Calculated properties

BiNi$_{2}$AsP$_{2}$ (space group P2$_{1}$, No. 4) / AM05 (remark: doubtful: it includes the strain energy of another functional's geometry) / formation enthalpy: -0.21 eV atom⁻¹
CrBr$_{3}$ (chromium(III) bromide), two-dimensional structure / PBE+rVV10L+U / net spin moment: 0.75 μB/atom
PbTi$_{3}$ (space group P6$_{3}$/mmc, No. 194) / PBEsol / cell volume per atom: 17.9 Å3/atom
FeCo (100) surface (space group Cmmm, No. 65), thickness t = 8.3 Å / LDA (VWN) (remark: doubtful: it includes the strain energy of another functional's geometry) / surface energy: 3.15 J/m^2
ZnCdMgTe$_{3}$ (space group P3m1, No. 156), In$_{Zn}$, 1-in-4 replacement / r2SCAN / unit-cell edge length a: 4.572 Å / length of lattice vector c: 11.11 Å / average of the 4 shortest interatomic distances from the doping site: 2.959 Å / volumetric strain based on volume per atom: 3.203 %
SrMgO2 (space group Pnma), (001) surface, 11.4 Å film / PBE / theoretical band-gap energy: 2.69 eV
InGa3As4 (space group P-43m), neutral As interstitial, 32-atom cell, from the pure elements / r2SCAN / ΔE$_{f}$: 3.25 eV
TaZrC$_{2}$ (space group R$\bar{3}$m, No. 166), v$_{C}^{0}$, 28-atom simulation cell, with respect to the elemental phases / SevenNet-0 (machine-learned potential) / ΔE$_{f}$: 1.27 eV
Al$_{3}$Cu (space group C2/m, No. 12), B$_{Al}$ (next to 9 Al and 3 Cu), 1-in-27 replacement / SCAN (remark: doubtful: it includes the strain energy of another functional's geometry) / energy of substitution: 2.12 eV
SnGeSb4Te8 (space group P2/m), sheet, 1 layer / rev-vdW-DF2 / IP: 4.93 eV
vacancy-ordered double perovskite cesium hexachlorostannate(IV) / PET-OMat-S (machine-learned potential) / cell volume per atom: 34.6 Å3/atom [expt.: volume 30.97 Å³/atom (diffraction)]
Cd$_{2}$SeTe (11$\bar{2}$0) surface (space group P3m1, No. 156), thickness t = 6.7 Å / PBE0@PBE / theoretical band-gap energy: 3.14 eV
InAgAu$_{3}$ (space group P3m1, No. 156) / vdW-DF-C09 (remark: doubtful) / density of states N(E) averaged over approximately E$_{F}$ ± 0.4 eV: 0.375 states/eV per atom
Zn$_{3}$MgCd$_{2}$O$_{6}$ (space group P1, No. 1) / r2SCAN / formation enthalpy: -1.68 eV atom⁻¹
Ga$_{3}$AlN$_{4}$ (space group P$\bar{4}$3m, No. 215) / r2SCAN / highest Γ-point phonon frequency of the simulation cell: 711.7 cm⁻¹ / AlN–GaN mixing energy (F$\bar{4}$3m endmembers as reference): 0.743 meV atom⁻¹
stishovite (silicon dioxide) (space group P4$_{2}$/mnm, No. 136), (110) facet, thickness t = 11.8 Å / HSE06@PBE / theoretical smallest direct gap: 6.019 eV [expt.: bulk SiO2 (P42/mnm): optical gap 8.75 eV (single crystal, 290 K, optical absorption threshold)]
LiAlF$_{4}$ (lithium tetrafluoroaluminate) (space group P$\bar{4}$3m, No. 215), (110) facet, thickness t = 5.9 Å / PBEsol / mean NN distance: 1.711 Å / extent of the slab's atomic coordinates along the surface normal: 5.867 Å / shortest interatomic distance: 1.657 Å
MgGeP$_{2}$ (magnesium germanium phosphide) (space group Pna2$_{1}$, No. 33) / r2SCAN / cell volume per atom: 22.1 Å3/atom
Mn$_{2}$CoFe (space group F$\bar{4}$3m, No. 216) / r2SCAN+rVV10 (remark: doubtful) / formation enthalpy: 0.03 eV atom⁻¹
β-gallia (100) surface (space group C2/m, No. 12), thickness t = 12.1 Å / PBE / CBM depth below vacuum: 5.01 eV [expt.: electron affinity 4 eV (single crystal, (100) face, photoemission spectroscopy)]
Sn$_{2}$PbAu$_{2}$Mg (space group R3m, No. 160) / PBEsol / density of states N(E) averaged over approximately E$_{F}$ ± 0.4 eV: 0.403 states/eV per atom / G$_{Hill}$: 19.52 GPa / Young's modulus (Voigt–Reuss–Hill average): 53.55 GPa / elastic constant C$_{11}$: 98.83 GPa / elastic constant C$_{12}$: 58.11 GPa / elastic constant C$_{13}$: 58.63 GPa
VTiHfN$_{3}$ (010) surface (space group Imm2, No. 44), thickness t = 8.7 Å / optB88-vdW (remark: doubtful: it includes the strain energy of another functional's geometry) / surface energy: 1.65 J/m^2
NbScSiGe (space group Pmc2$_{1}$, No. 26) / PBE (remark: doubtful: it includes the strain energy of another functional's geometry) / formation enthalpy: -0.61 eV atom⁻¹
Zn$_{3}$Pt$_{3}$Ge$_{2}$ (space group Pm, No. 6), In$_{Zn}$ (next to 5 Pt and 1 Zn), 1-in-12 replacement / PBE (remark: doubtful: it includes the strain energy of another functional's geometry) / energy of substitution: 0.14 eV